DFT results

NbMo [Cmmm], (0 1 0) face, 9.1-Å-thick slab / LDA / electronic DOS in a window of about ±0.2 eV centered on the Fermi energy 0.905 states/eV per atom
Hf2V2CN3 [C2/m], (010) surface, 7.7 Å film / LDA / work function 3.6 eV
iron arsenic sulfide [P21/c], (0 1 0) face, 14.0-Å-thick slab / PBE (remark: doubtful) / EA 4.7 eV
scheelite-type silver perrhenate / r2SCAN / volume 14 Å^3/atom; vs experimental value: volume 14.18 Å³/atom (297 K, diffraction)
delta′-niobium nitride, (10-10) face, 12.8-Å-thick slab / CHGNet 0.3.0 (machine-learned potential) / γ_surf 0.7 J m⁻²
β-potassium bismuth sulfide, (11-20) face, 8.3-Å-thick slab / HSE06@PBE / calculated band gap 2.7 eV; vs experimental value: bulk KBiS2 (R-3m): band gap 1.55 eV (powder, diffuse reflectance)
MgVCrO4 [Imma], Cr_{V}^{0} defect, relative to the pure elements, supercell of 28 atoms / PBEsol / E_f 0.9 eV
rock-salt chromium monotelluride, (0 0 1) face, 8.6-Å-thick slab / r2SCAN+rVV10 (remark: doubtful: it includes the strain energy of another functional's geometry) / γ_surf 0.5 J m⁻²
WMoGeSi3 [Amm2], (010) surface, 9.1 Å film / AM05 / work function 4.2 eV
RuNiAl2 [P4/mmm], (110) surface, 4.2 Å film / vdW-DF-cx / electronic DOS in a window of about ±0.2 eV centered on the Fermi energy 0.840 states/eV per atom
HfO2, (100) film, about 12 Å thick, with S for the outermost O / HSE06@PBE / VBM depth below vacuum 7.1 eV
Al2Cu [P2/m] / PBEsol / lattice parameter a 4.690 Å / length of lattice vector b 2.790 Å / c 6.546 Å / mass per unit volume 4.559 g/cc / average nearest-neighbor distance ⟨d_NN⟩ 2.604 Å / β angle of the conventional unit cell 91.92 deg; vs experimental value: Al2Cu (I4/mcm): density 4.35 g/cm³
YIn2GaO6 [R3], neutral Ga-on-Y antisite, 40-atom cell / PBE / calculated largest spacing between adjacent energy levels near the Fermi level 1.693 eV / calculated energy gap between occupied and unoccupied states 1.693 eV
NiPdGe [P-62m] / PBEsol (remark: doubtful) / electronic DOS in a window of about ±0.4 eV centered on the Fermi energy 0.417 states/eV per atom
β-indium monoselenide / LDA / calculated band gap 0.1 eV; vs experimental value: band gap 1.34 eV (as the energy of the lowest free exciton, at 17 K, by optical absorption, on a single crystal)
1T-tantalum disulfide / LDA / electronic DOS in a window of about ±0.4 eV centered on the Fermi energy 0.461 states/eV per atom